Computed values

Crystal, Space group, System, experiment, Method, Remark, Result
NbVP2, Imm2, -, -, rVV10, -, average electron speed at the Fermi level 2.383 10⁵ m/s
MoTiS₄, P6̄m2, -, -, PBE+D3(BJ), -, lattice parameter along the a axis 3.219 Å; lattice constant c 11.86 Å; D_calc 4.246 g/cm³; mean nearest-neighbor separation 2.410 Å; minimum first-shell distance around Ti 2.406 Å; maximum distance from Ti to its first-shell neighbors 2.406 Å
rhombohedral TiBaO₃, R3m, ε_biax = -1.6% in the (101̄0) plane, "unstrained TiBaO3 (tetragonal, P4mm): smallest direct gap = 3.05 eV (single crystal, 298 K, from k^2 extrapolation, optical absorption edge)", SCAN, -, calculated direct band gap 3.048 eV
ReWSeTe₃, Pm, -, -, RPBE, doubtful: it includes the strain energy of another functional's geometry, heat of formation -0.03 eV/atom
ZrHf, Cmmm, -, -, RPBE, -, average DOS within approximately ±0.2 eV of the Fermi level 1.681 states/eV per atom; average electron speed at the Fermi level 3.416 10⁵ m/s
ZrCo2, Fd-3m, -, volume = 13.89 Å³/atom (diffraction), PBEsol, -, volume 13.2 Å³ per atom
fcc Pd, -, -, volume = 14.71 Å³/atom (diffraction), TPSS, -, volume 14.9 Å³ per atom
W₅TaN₆, Pm, -, -, r2SCAN, -, average DOS within approximately ±0.4 eV of the Fermi level 0.437 states/eV per atom
γ''-FeN, -, -, -, LDA, -, average DOS within approximately ±0.2 eV of the Fermi level 0.632 states/eV per atom; average electron speed at the Fermi level 3.774 10⁵ m/s
NiO₂, Fd3̄m, ε_biax = -1% in the (001) plane, -, PBE, -, D_calc 4.782 g/cm³; mean nearest-neighbor separation 1.881 Å; minimum first-shell distance around O 1.881 Å; maximum distance from O to its first-shell neighbors 1.889 Å; perpendicular strain ε⊥ along the (001) normal 1.008 %
InGaO₃, C2/m, at 8 gigapascals, InGaO3 (P63/mmc) at ambient pressure: volume = 11.42 Å³/atom (diffraction), PBEsol, -, volume 11.0 Å³ per atom
Ga₃InN₄, P3m1, -, -, PBEsol, without LO-TO splitting, highest-frequency Γ mode without LO–TO splitting 705 cm⁻¹
GeO₂, P3₁21, at 6 gigapascals, GeO2 (P42/mnm) at ambient pressure: volume = 9.26 Å³/atom (diffraction), PBE, -, volume 12.4 Å³ per atom
ZnSnO2, P4mm, -, -, LDA, doubtful, hole effective mass (harmonic mean over directions) 0.809 m_0
InScYN₃, Imm2, strained +3.6% in shear between [001] and [100], -, PBEsol, -, electron band mass 0.38 m_0
IrNiSi, F-43m, -, -, PBE, -, heat of formation 0.01 eV/atom